At the rev-vdW-DF2 level, Al3Nb3N8 in Pm (on the lattice of Al3V3N8) shows a directional harmonic mean hole mass ⟨1/mh*⟩⁻¹ of 1.287 m₀. According to GW (G0W0@PBE), ordered AlP0.5Sb0.5 in P-4m2, No. 115 (+2.4% uniaxial strain along [100]) has a calculated bandgap of 1.09 eV. According to DFT (LDA), GeSi2O6 in C2 (+2.4% uniaxial strain along [001]) has a conduction-band effective mass of 0.60 m₀. At the DFT (LDA) level, SnSi7C8 in Cm (remark: doubtful) shows a conduction-band effective mass of 0.35 m₀. According to EAM (force field), AlCu in R-3m, No. 166 has an atomic volume of 13.0 A^3/atom. Measurements on AlCu (C2/m) find a volume of 14.03 Å³/atom (diffraction). According to DFT (PBEsol), MnFe2Pd3Ni6 in Pm, No. 6 (+1.5% uniaxial strain along [001], other dimensions held) has an average nearest-neighbor distance of 2.503 Å, a shortest Pd nearest-neighbour distance of 2.503 Å and a maximum first-shell Pd–neighbour separation r_max of 2.717 Å. According to GW (G0W0@PBE), TlAlSe2 in I4/mcm, No. 140 (+2.25% biaxial strain in the (100) plane) has a calculated direct gap Eg,dir of 1.238 eV. At the DFT (r2SCAN) level, Au2Bi2SnSb in Pmm2, No. 25 shows an atomic volume of 27.4 A^3/atom. At the MACE-MPA-0 (machine-learned potential) level, K2BiNbO6 in Fm-3m, No. 225 shows a K0 of 122 GPa. At the SevenNet-l3i5 (machine-learned potential) level, ordered GeS0.5Se0.5 in P4/mmm, No. 123 shows a K0 of 57 GPa. According to DFT (r2SCAN), ordered PdSe0.75S1.25 in R3, No. 146 (+2% biaxial strain in the (10-10) plane) has a calculated bandgap of 0.00 eV. At the PBE+D3 level, HgTe in F-43m (at 3 GPa) (remark: without LO-TO splitting) shows a highest optical phonon frequency at Γ of 127 cm⁻¹. In experiments on HgTe (zinc blende, F-43m), the highest zone-centre phonon is 116 cm⁻¹ (film, 1.5 K, resonant Raman scattering). At the revPBE level, VCo2Si6 in P-3m1, No. 164 shows a mean density of states in a window of roughly ±0.2 eV centred on EF of 0.383 states/eV per atom. At the GW (G0W0@PBE) level, CdI2-type magnesium dibromide (-0.5% biaxial strain in the (0001) plane) shows a calculated bandgap of 6.51 eV. Experiment gives unstrained MgBr2 (P-3m1) a band gap of 8.2 eV. According to DFT (r2SCAN), YBiMn2O6 in R3 has a maximum atom-resolved spin moment of 4.430 μ_B. At the PBE+U level, CsRbMn2F10 in Pmc2_1, No. 26 shows a formation enthalpy of -2.79 eV/atom. According to DFT (PBE), TaW6 in Fmmm, No. 69 (+2% biaxial strain in the (010) plane, other dimensions held) has an average nearest-neighbor distance of 2.791 Å, a shortest Ta nearest-neighbour distance of 2.791 Å and a maximum first-shell Ta–neighbour separation r_max of 2.881 Å. According to PET-OMat-S (machine-learned potential), Nb3W3C5 in Cm, No. 8 has a softest optical mode frequency at q = 0 (negative if unstable) of 77.71 cm⁻¹. At the DFT (LDA) level, CdI2-type anhydrous magnesium chloride (+1% biaxial strain in the (0001) plane) shows an atomic volume of 21.0 A^3/atom. Measurements on unstrained MgCl2 (P-3m1) find a volume of 22.68 Å³/atom (diffraction). At the PBE0 level, MgZn2S3 in P3m1, No. 156 shows a calculated bandgap of 4.45 eV. At the DFT (PBE) level, V2Nb in P-3m1, No. 164 (on the lattice of Ti2Nb) shows a calculated bandgap of 0.00 eV. At the CHGNet 0.3.0 (machine-learned potential) level, Ta2TiC3 in P-3m1 (-2.4% uniaxial strain along [0001]) shows an atomic volume of 10.9 A^3/atom. At the DFT (PBEsol) level, TiSn2O6 in C2 (remark: without LO-TO splitting) shows a highest optical phonon frequency at Γ of 823 cm⁻¹. At the rigid-ion Morse (force field) level, ordered Zr0.5Ti0.5O2 in Cm, No. 8 (+1.2% biaxial strain in the (010) plane) shows an elastic strain energy of 4.361 meV per atom and a half-trace of the in-plane stress tensor (compression negative) of 4.134 GPa. At the DFT (PBE) level, TaVCSi in R3m, No. 160 (+0.75% biaxial strain in the (0001) plane) shows an εzz (z normal to the (0001) plane) of -0.843 %. According to HSE06+D3(BJ), Cd5S2SeTe2 in I-4m2, No. 119 (+2.4% uniaxial strain along [001]) has a calculated direct gap Eg,dir of 1.146 eV. According to LAK, elemental sulfur in P3_121, No. 152 (remark: doubtful: it relaxed to a cell whose proportions differ from the given one's by over 8%; without LO-TO splitting) has a highest optical phonon frequency at Γ of 495 cm⁻¹. In experiments on S (Fddd), the highest zone-centre phonon is 477 cm⁻¹ (the highest of the modes with A_g symmetry, below 20 K, by vibrational spectroscopy). According to DFT (PBE), SnZnTe2 in Cm has a softest optical mode frequency at q = 0 (negative if unstable) of 59.14 cm⁻¹. At the DFT (PBEsol) level, hafnium(III) nitride in P6_3/mmc, No. 194 (+2.4% uniaxial strain along [0001]) shows an atomic volume of 11.6 A^3/atom. Measurements on unstrained HfN (Fm-3m) find a volume of 11.53 Å³/atom (diffraction). At the MACE-MPA-0 (machine-learned potential) level, ZnPbPAs in P3m1, No. 156 shows an arithmetic mean of the Voigt and Reuss shear moduli of 13.69 GPa, an E_Hill of 35.50 GPa, a C11 of 89.23 GPa, a C12 of 37.77 GPa, a C13 of 13.41 GPa and a C33 of 22.93 GPa. At the DFT (PBEsol) level, Ti2CN in P4/mmm, No. 123 (+1.6% uniaxial strain along [100]) shows a softest optical mode frequency at q = 0 (negative if unstable) of 293.7 cm⁻¹. According to DFT (LDA), Zr2HfC3 in I4/mmm, No. 139 (on the lattice of Zr2TaC3) has a mean density of states in a window of roughly ±0.2 eV centred on EF of 0.141 states/eV per atom.